Calculations on InGaPSb (P2221) (on the lattice of InGaPAs) with SCAN yield a calculated bandgap of 0.3 eV. Calculations on La2Rh4CoNiB2 (I4/mmm) with rev-vdW-DF2 yield a calculated bandgap of 0.0 eV. With DFT-r2SCAN, we obtain for TaNi6Cu (P-6m2) an intrinsic resistivity at 300 K of 26 μΩ·cm. With DFT-PBEsol, we obtain for Mg5ZnO6 (P4/mmm, tetragonal) (+1% biaxial strain in the (001) plane) a min. optical phonon freq. at Γ (imag. as negative) of 122.0 1/cm, a directionally averaged lattice thermal conductivity κL at 300 K of 17.81 W/m-K, a lattice thermal conductivity κ⊥ (normal to c) at 300 K of 20.68 W/m-K, a κph ∥ c at 300 K of 12.05 W/m-K and a Tr(κL)/3 at 300 K with zero isotopic mass variance of 18.52 W/m-K. With optPBE-vdW, we obtain for BaAgAuTe2 (Cmme, orthorhombic) a mean atomic volume of 31 Å³/atom. Experiment gives SiO2 (P3221) a thermal conductivity of 6.2 W/(m K) (in the basal plane, at room temperature, by beam-offset frequency-domain thermoreflectance, on a single crystal). Experiment gives SiO2 (amorphous, fused quartz) a thermal conductivity of 1.34 W/(m K). Experiment gives SiO2 (low quartz, P3121) a thermal conductivity of 10 W/(m K) (single crystal, along c, 298 K). Calculations on β-cristobalite silicon dioxide (I-42d, tetragonal) with DFT-r2SCAN yield a min. optical phonon freq. at Γ (imag. as negative) of 140.4 1/cm, a directionally averaged lattice thermal conductivity κL at 300 K of 11.40 W/m-K, a lattice thermal conductivity κ⊥ (normal to c) at 300 K of 11.67 W/m-K, a κph ∥ c at 300 K of 10.85 W/m-K and a Tr(κL)/3 at 300 K with zero isotopic mass variance of 11.42 W/m-K. With PBEsol+DMFT, we obtain for ZrNb (Pm-3m, cubic) a maximum dynamically screened moment of a d shell in the paramagnetic state of 0.297 μ_B, a maximum equal-time d-shell moment of 1.812 μ_B and a quasiparticle mass enhancement 1/Z of 1.124. Calculations on Ca4N2ClI (R-3m, rhombohedral) (+2.4% biaxial strain in the (11-20) plane, other dimensions held) with DFT-HSE06 yield a calculated bandgap of 3.2 eV. With SevenNet-l3i5 (machine-learned potential), we obtain for MgPtPdSi (F-43m) (remark: without LO-TO splitting) a top zone-centre optical mode of 272 1/cm. With r2SCAN+rVV10, we obtain for NaMoIn2F6 (Fm-3m) an effective mass of electrons of 0.43 m_e. Calculations on Ru7Al (Fmm2, orthorhombic) with DFT-PBEsol yield a DOS within ~0.2 eV of EF of 0.930 states/eV per atom. With DFT-r2SCAN, we obtain for W3Si4 (I4/mmm, tetragonal) (+3.38% shear strain between [110] and [001]) a mean nearest-neighbour distance of 2.549 Å, a shortest Si–X distance (X in the first shell) of 2.533 Å and a maximum distance from Si to its first-shell neighbors of 3.183 Å. Calculations on La3N2S (P-3m1, trigonal) with DFT-PBEsol yield a DOS within ~0.2 eV of EF of 0.242 states/eV per atom, a Voigt–Reuss–Hill shear modulus of 58.11 GPa, a Young's modulus (Voigt–Reuss–Hill average) of 149.1 GPa, a C11 of 183.4 GPa, a C12 of 75.72 GPa and a C13 of 80.91 GPa. With PET-OMat-S (machine-learned potential), we obtain for RbPtO6I (P312) (-0.8% biaxial strain in the (11-20) plane) a strain energy Es of 0.570 meV/atom and a mean in-plane stress (negative in compression) of -0.695 GPa. Calculations on KIBr2 (R-3m, rhombohedral) with HSEsol yield a calculated smallest valence-to-conduction band gap at the same k-point of 3.185 eV, a direction-averaged hole mass mh (harmonic mean) of 1.210 m_e, a C11 of 15.01 GPa, a C12 of 13.00 GPa, a C13 of 6.51 GPa and a C33 of 14.25 GPa. Calculations on RbCd4P2Bi (R-3m, rhombohedral) with DFT-PBEsol yield a mean atomic volume of 27 Å³/atom. With DFT-r2SCAN, we obtain for K3NaSe4O10 (Pm, monoclinic) (on the lattice of K3NaS4O10) a min. optical phonon freq. at Γ (imag. as negative) of -93.93 1/cm, an average ε∞ of 3.016 and a static refractive index n(0) averaged over directions of 1.737. Calculations on GaPbO3 (P-31m, trigonal) (on the lattice of AlPbO3) with DFT-HSE06 yield a calculated bandgap of 1.3 eV. Calculations on YLuO3 (R32, rhombohedral) (on the lattice of YScO3) with DFT-r2SCAN yield a calculated bandgap of 5.0 eV. With DFT-PBEsol, we obtain for ScPtP (F-43m, cubic) a mean atomic volume of 18 Å³/atom. Calculations on FeNi3 (I4/mmm, tetragonal) with OFR2 (remark: doubtful: it includes the strain energy of another functional's geometry) yield a ΔEf of -0.1 eV/atom. With DFT (LDA), we obtain for Sn7C (Pm) a DOS within ~0.2 eV of EF of 0.185 states/eV per atom. Calculations on Sc3In3AlGaN8 (P2/m, monoclinic) with MS-PBEl (remark: doubtful) yield a direction-averaged hole mass mh (harmonic mean) of 0.523 m_e. Calculations on MgRh2Al (P4/mmm) with DFT-PBEsol yield a ΔEf of -0.8 eV/atom.